Computed values

| formula | symmetry | case | measured | theory | remark | average volume per atom [A^3/atom] |
|---|---|---|---|---|---|---|
| NbW2AgAl5 | C2 | +0.5% (100) biaxial strain | - | MACE-MPA-0 (machine-learned potential) | - | 15.9 |
| ordered TiNi2In0.5Ga0.5 | P4/mmm | - | - | HSE | doubtful: it relaxed to a cell whose proportions differ from the given one's by over 8% | 13.4 |
| Ag5Si | C2/m | - | - | SevenNet-l3i5 (machine-learned potential) | - | 17.6 |
| SiGe7 | P-4m2 | - | - | GGA-PBEsol | - | 22.6 |
| LaYO3 | R-3 | at 3 GPa | - | WC | - | 15.4 |
| CaWMnP2 | I-4m2 | -2% axial strain in the [100] direction | - | PET-OMat-S (machine-learned potential) | - | 17.6 |
| In2GaP2As | I4mm | - | - | GGA-PBEsol | - | 20.0 |
| ScCoSiC | Pmc21 | - | - | MACE-MPA-0 (machine-learned potential) | - | 13.3 |
| Cu3Au-type TiIr3 | - | at 8 GPa | TiIr3 (Pm-3m) at ambient pressure: volume = 14.36 Å³/atom (diffraction) | MS-B86bl | - | 13.8 |
| rock-salt ZrN | Fm-3m | - | volume = 11.99 Å³/atom (diffraction) | LDA | - | 11.5 |
| KCO2H | Cmcm | -2% biaxial strain in the (100) plane | - | optPBE-vdW | - | 13.7 |
| PdSnF6 | R-3m | - | - | PET-MAD-S 1.6 (machine-learned potential) | - | 12.8 |
| Co4Al3Ge | Pmmm | -3% axial strain in the [001] direction | - | GGA-PBEsol | - | 11.3 |
| Nb2TiN3 | Immm | +1.5% biaxial strain in the (100) plane | - | r²SCAN | - | 10.5 |
| Sc2O3 | Pbca | +1.2% (100) biaxial strain | unstrained Sc2O3 (Ia-3): volume = 11.89 Å³/atom (296 K, diffraction) | PET-OMAD-S (machine-learned potential) | - | 11.5 |
| Ni3Te4 | R-3m | at 10 GPa | - | r²SCAN | - | 18.4 |
| K3TeO3F3 | R3 | +1.5% (0001) biaxial strain | - | r²SCAN | - | 17.3 |
| Y2CoNi | P4/mmm | - | - | SevenNet-l3i5 (machine-learned potential) | - | 19.2 |
| Sb2Se2Te | R-3m | - | Sb2Se2Te (R3m): volume = 28.79 Å³/atom (diffraction) | rVV10 | - | 30.0 |
| Hf2Zr2CN3 | P3m1 | at 3 GPa | - | GGA-PBEsol | - | 11.7 |
| Mn8Sn | I4/mmm | +1% uniaxial strain along [001] | - | r²SCAN | - | 11.6 |
| Ag5Cu2Au | Amm2 | - | - | MACE-MPA-0 (machine-learned potential) | - | 16.6 |
| InTe | Pm-3m | at 3 GPa | InTe (Fm-3m) at ambient pressure: volume = 29.22 Å³/atom (diffraction) | LDA | - | 25.3 |
| Ce2PdPt5Al4 | Cmmm | - | - | HSE | doubtful | 17.9 |